Calculated properties

half-Heusler TiNiSi (temperature: 300) was studied in r²SCAN, where its 4-phonon to total scattering rate ratio for heat-carrying modes (phonon BTE, r2SCAN, 300 K) equals 3 % and its MFP below which phonons contribute 50% of κ<sub>lat</sub> at room temperature (r²SCAN, BTE) equals 54.3 nm.
orthorhombic NiSbAs (Pmn2<sub>1</sub>) was studied in r²SCAN, where its formation energy equals -0.2 eV/atom.
trigonal LiSbTeO<sub>6</sub> (P312) was studied in HSE06, where its calculated lowest direct bandgap equals 4.28 eV.
Within r²SCAN, MgCu2-type HfMo<sub>2</sub> is found to have a formation energy of -0.2 eV/atom. Experiment gives it a formation enthalpy of -19.2 kJ/mol (powder, high-temperature direct synthesis calorimetry).
Within r2SCAN with independent particles and G0W0's gap, at long wavelengths, cubic Ca<sub>2</sub>TiSiO<sub>6</sub> (Fm-3m) is found to have a long-wavelength birefringence in the independent-particle approximation of 0.000 and a static refractive index in the independent-particle approximation of 2.02.
Within r²SCAN, trigonal NaW<sub>3</sub>O<sub>9</sub> (P-3m1) (wavelength: 633, thickness: 10) is found to have a plasma energy (minimum over polarisation directions) of 4.08 eV, a transparency bandwidth above the lowest plasmon energy of 1.40 eV, a power reflection coefficient at 633 nm of 1 %, a −ε′/ε″ (633 nm) of 0.00, a L* of 30 and an a* of -5.
Fe2P-type Pt<sub>2</sub>Ge was studied in r²SCAN, where its average volume per atom equals 15 Å³/atom.
monoclinic Ti(SeO<sub>3</sub>)<sub>2</sub> (P2<sub>1</sub>/c) was studied in r²SCAN, where its frequency of the highest optical mode at q = 0 neglecting LO–TO splitting equals 916 cm^-1, its differential Raman cross-section per unit volume of the most intense peak between 120 and 400 cm⁻¹ equals 92.9 10⁻⁹ per cm and steradian, its total Raman scattering efficiency in the 120–400 cm⁻¹ range (excluding LO modes) equals 513.2 10⁻⁹ per cm and steradian and its area of the dominant Raman band in the 120–400 cm⁻¹ window normalised to the whole-spectrum area equals 5 %.
Within the Bethe-Salpeter equation for an X-ray absorption spectrum (on r2SCAN's bands), triclinic NH<sub>3</sub>OF<sub>4</sub> (P1) is found to have a BSE absorption cross-section at the first O K-edge peak of 9.278 Mb.
Within r²SCAN, K2SiO3 (Cmcm) is found to have an elastic shear modulus of 24.8 GPa and a modulus of elasticity of 64.2 GPa.
Within r²SCAN, orthorhombic ordered Sr<sub>0.5</sub>Ca<sub>0.5</sub>NbO<sub>3</sub> (Pmn2<sub>1</sub>) is found to have a calculated band gap of 0.0 eV.
cubic Rb<sub>2</sub>PdH<sub>6</sub> (Fm-3m) was studied in r²SCAN, where its formation energy equals -0.3 eV/atom.